Simulation summary

PET-OMat-S (machine-learned potential) run on NiPt₃Cu₁₂ (space group Im3̄m) finished: shear modulus (Hill average) = 57.33 GPa, Young's modulus (Hill average) = 154.0 GPa, highest zone-centre vibration of the computed cell = 233.3 cm⁻¹, energy of mixing from PtCu3 and NiCu3 in the Pm-3m structure = 5.363 meV/atom, Poisson's ratio (Hill average) = 0.343, longitudinal speed of sound in a polycrystal = 4.538 km/s
HISS run on Pb₂O₃ (space group Pnma), (001)-oriented surface, t_film = 11.7 Å (remark: doubtful: it includes the strain energy of another functional's geometry) finished: surface energy = 0.54 J/m²
r²SCAN run on ordered Mg₇In₀.₅Ga₀.₅ (space group P4/mmm), Li atom occupying a Ga lattice site, site fraction 1/4 finished: substitution energy = 0.38 eV
r²SCAN+D3(BJ) run on Ti₆WO₁₂ (space group R3̄), (112̄0)-oriented surface, t_film = 9.0 Å finished: largest spin moment on one atom = 0.659 μB
r²SCAN+D3(BJ) run on CdSiPAs (space group Cc), (010)-oriented surface, t_film = 4.1 Å (remark: doubtful: it includes the strain energy of another functional's geometry) finished: surface energy = 0.72 J/m²
DD-r²SCANH run on β′-MoO₃, Cd atom occupying a Mo lattice site (4-fold site), site fraction 1/8 (remark: doubtful) finished: theoretical widest gap near the Fermi level = 1.298 eV; vs observed: undoped MoO3 (Pnma): band gap = 2.8 eV (powder, diffuse reflectance)
GGA-PBEsol run on Cr₂Hf₂C₃ (space group C2/m), (001)-oriented surface, t_film = 9.7 Å finished: magnetic moment = 0.21 μB per atom
r²SCAN run on AuCu₄In (space group F4̄3m) finished: lattice constant a = 6.961 Å
r²SCAN+SOC run on Tl2ZnF4 (space group I4/mmm), (100) surface, 6.2 Å film finished: surface energy = 0.39 J/m²
r²SCAN run on CaNi₂In₂ (space group I4/mmm), (100)-oriented surface, t_film = 8.6 Å finished: work function = 3.97 eV
PBEsol+DMFT run on Mn₈Co (space group I4/mmm), (110)-oriented surface, t_film = 10.4 Å finished: theoretical band gap = 0.00 eV
HSE03 run on SrScP (space group P4/nmm), (100)-oriented surface, t_film = 10.4 Å (remark: doubtful: it includes the strain energy of another functional's geometry) finished: surface energy = 0.78 J/m²
r²SCAN run on NbAsO5 (space group P4/n), (100) surface, 6.6 Å film finished: ionization energy = 8.48 eV
HSE run on Sc₄C₃ (space group I4̄3d), Br atom occupying a C lattice site, site fraction 1/12 (remark: doubtful: the moment doesn't fit the electron count, so bands are partly filled on this k-mesh) finished: theoretical widest gap near the Fermi level = 0.356 eV, theoretical gap between filled and empty levels = 0.000 eV, net spin moment of the cell = 2.25 μB, largest spin moment on one atom = 0.250 μB
r²SCAN run on Ti₆RuFe (space group I4/mmm), (100)-oriented surface, t_film = 4.2 Å finished: density of states within about 0.2 eV of the Fermi level = 1.227 states/eV per atom
HSE run on Mg₂Cu₅Ga₄ (space group Fmmm), neutral Cu-on-Mg antisite, supercell of 33 atoms finished: density of states within about 0.4 eV of the Fermi level = 0.234 states/eV per atom
r²SCAN run on YAlSi (space group P6̄2m), (101̄0)-oriented surface, t_film = 6.0 Å finished: work function = 3.00 eV
r²SCAN run on corundum-type V₂O₃ (space group R3̄c), (101̄1)-oriented surface, t_film = 7.9 Å (remark: doubtful) finished: work function = 4.40 eV; vs observed: V2O3 (R-3c): work function = 4.9 eV (average for clean surface)
r²SCAN run on Ti₂NbSn (space group P4/mmm), neutral vacant Sn site, supercell of 32 atoms finished: mean outward shift of the defect site's first shell of neighbours = -0.058 Å, largest shift of a host atom = 0.091 Å
LDA run on CTa₂, thin film exposing the (112̄0) face, ~8 Å thick, outermost Ta replaced by Cr finished: magnetic moment = 0.30 μB per atom
r²SCAN run on YGa₂ (space group P6/mmm) finished: density of states within about 0.4 eV of the Fermi level = 0.368 states/eV per atom, shear modulus (Hill average) = 63.36 GPa, Young's modulus (Hill average) = 151.2 GPa, elastic constant C11 = 196.4 GPa, elastic constant C12 = 59.83 GPa, elastic constant C13 = 31.54 GPa
r²SCAN run on Na₃Ba₃AsSb₂, thin film exposing the (101̄0) face, approximately 7 Å thick, indexed in the unit cell of the ordered structure finished: ionization energy = 2.97 eV
LDA run on ScRhNi₄ (space group F4̄3m), neutral vacant Sc site, 24-atom supercell, referenced to the pure elements (remark: doubtful: it includes the strain energy of another functional's geometry) finished: formation energy = 5.69 eV
HSE run on MgZr3C2 (space group P63/mmc), B substituting for C, 1 in 12 finished: substitution energy = 1.09 eV
PBEsol+DMFT run on Mn2Hg5, (100) film, about 10 Å thick, with Au for the outermost Hg finished: theoretical band gap = 0.00 eV
HSE run on YMn₂Si₂ (space group I4/mmm), (100)-oriented surface, t_film = 3.8 Å finished: theoretical band gap = 0.00 eV
OFR2 run on Sc₂Cu₄Ni₂Ge (space group C2/m) (remark: doubtful: it includes the strain energy of another functional's geometry) finished: energy of mixing from Sc2Ni6Ge and Sc2Cu6Ge in the C2/m structure = -20.58 meV/atom
GGA-PBEsol run on ZrTaC2, (010) film, about 9 Å thick, with Mo for the outermost Ta finished: mean distance to the nearest neighbour = 2.163 Å, height between the outermost atoms = 6.864 Å, distance from a replaced site to the nearest atom of the rest of the film = 1.994 Å
revTPSS run on Pb5S2SeTe2 (space group Imm2), (010) surface, 12.4 Å film finished: theoretical band gap = 1.20 eV
r²SCAN run on SrMgIn₂Al (space group I4̄m2), Cd atom occupying a Mg lattice site, site fraction 1/5 finished: lattice constant a = 4.603 Å, lattice constant c = 12.39 Å, mean distance from the doped site to its 4 nearest neighbours = 2.856 Å, change in volume per atom = -0.039 %
HSE run on Mg₄ZnCd₃Te₈ (space group C2) finished: hole mass (harmonic mean over directions) = 0.337 m_e, energy of mixing from MgZnTe2 and MgCdTe2 in the I-42d structure = 3.029 meV/atom
r²SCAN run on La₂Pt₂Pd₄B (space group I4/mmm), neutral N at an interstitial site, supercell of 36 atoms finished: density of states within about 0.4 eV of the Fermi level = 0.281 states/eV per atom